Computed values

Compound  Symmetry  System  Functional  Result  measured
chalcopyrite AgInSe2  I-42d  +0.8% uniaxial strain along [001]  hybrid DFT (HSE06)  computed smallest direct gap 0.986 eV; median energy of the optical transitions 5.446 eV; energy relative to the unstrained cell 0.141 meV/atom; uniaxial stress, positive in tension 0.191 GPa  unstrained AgInSe2 (I-42d): band gap = 1.19 eV (optical transmission edge)
CsBiCl6  R-3m  -  GW (G₀W₀@HSE06)  computed smallest direct gap 3.640 eV  -
Cd5ZnS3Se3  P3m1  -2.25% biaxial strain in (10-10), no Poisson relaxation  HSE06@PBE  computed smallest direct gap 1.609 eV  -
CaCd2P2  P-3m1  +2% equibiaxial strain in (0001)  DFT-PBEsol  computed smallest direct gap 0.779 eV  unstrained CaCd2P2 (P-3m1): band gap = 1.58 eV (powder, photoluminescence)